Computed values

ordered In₀.₅Al₀.₅N (Pmc2₁) by vdW-DF-cx → calculated band gap 1.36 eV; vs measured: In0.5Al0.5N (alloy, wurtzite, P63mc): optical gap = 2.56 eV (film, sputtered on sapphire, degenerate n-type 10^20-10^21 cm-3, Burstein-Moss shifted)
NbZr₂C₂N (I4/mmm) by LDA → calculated band gap 0.00 eV
magnesium indium tin arsenide (MgIn₂SnAs₄) (I4̄2m), +1% (001) biaxial strain by GGA-PBEsol (remark: doubtful: the gap is so narrow that the bands may be crossed or inverted) → calculated band gap 0.03 eV
HgCd₄S₄Te (Imm2), +2% (001) biaxial strain by GGA-PBEsol → calculated band gap 0.30 eV
V-Cu-Ni compound VCuNi (P6̄m2) by HISS → calculated band gap 0.00 eV
thallium rubidium mercury telluride (TlRbHgTe) (F4̄3m) by HSE → calculated band gap 1.81 eV
GeSnS2Se2 (Cm) by LDA → calculated band gap 0.37 eV
ordered Ba₀.₂₅Ca₀.₇₅O (Cmmm) by DD-r2SCANH → calculated band gap 5.52 eV
Ca-Li-Au-Al compound CaLiAuAl (Cmc2₁) by r²SCAN → calculated band gap 0.00 eV
Nb-Hf compound Nb₅Hf (C2/m), using the Nb₅V cell parameters by GGA-PBEsol → calculated band gap 0.00 eV
ordered In₀.₅Ga₀.₅P (P3m1), under an applied pressure of 1.5 GPa by GW (G0W0 from PBE) → calculated band gap 1.38 eV; vs measured: In0.5Ga0.5P (phase not stated): band gap = 1.83 eV (p-type layer in tandem cell)
Ta4WMoRu2 (Amm2) by GGA-PBEsol → calculated band gap 0.00 eV
clausthalite (lead selenide) by TASK → calculated band gap 1.35 eV; vs measured: band gap = 0.26 eV (rocksalt, direct)
Na3Sr3AsSb2 (P-62m), at 3 GPa by WC → calculated band gap 1.08 eV
ordered Sc₀.₇₅In₀.₂₅N (Pm3̄m) by WC → calculated band gap 0.42 eV
ordered Cd₀.₂₅Zn₀.₇₅S (Amm2), +0.8% (001) biaxial strain by LDA → calculated band gap 1.61 eV; vs measured: Cd0.25Zn0.75S (alloy, P63mc): band gap = 3.2 eV (film, optical absorption)